orthorhombic TiAu$_2$Cs$_2$S$_4$ [C222] by DFT (r2SCAN) -> mean atomic volume 27.5 Å^3/atom
orthorhombic InSbS$_3$ [Cmc2$_1$], uniaxial strain ∥ [010]: +2.4% by PET-OMat-S+D3(BJ) (machine-learned potential) -> mean atomic volume 23.8 Å^3/atom
cubic Ag$_5$Sr [F$\bar{4}$3m], P = 0.5 GPa by DFT (r2SCAN) -> mean atomic volume 20.7 Å^3/atom; vs experiment: Ag5Sr (P6/mmm) at ambient pressure: volume 21.47 Å³/atom (diffraction)
orthorhombic WGe$_3$O$_8$ [Immm] by PET-OMAD-S (machine-learned potential) -> mean atomic volume 10.1 Å^3/atom
monteponite (CdO) by DFT (r2SCAN) -> mean atomic volume 13.2 Å^3/atom; vs experiment: volume 12.95 Å³/atom (diffraction)
rhombohedral Ge$_2$S$_3$ [R$\bar{3}$] by r²SCAN+rVV10 -> mean atomic volume 21.2 Å^3/atom
tetragonal PdPtHf$_4$ [P4/mmm], uniaxial strain ∥ [001]: -2.4% by hybrid DFT (HSE06) -> mean atomic volume 19.3 Å^3/atom
rhombohedral SbGa$_2$B$_2$P$_5$ [R3m], P = 1.5 GPa by r²SCAN+D4+SOC -> mean atomic volume 17.5 Å^3/atom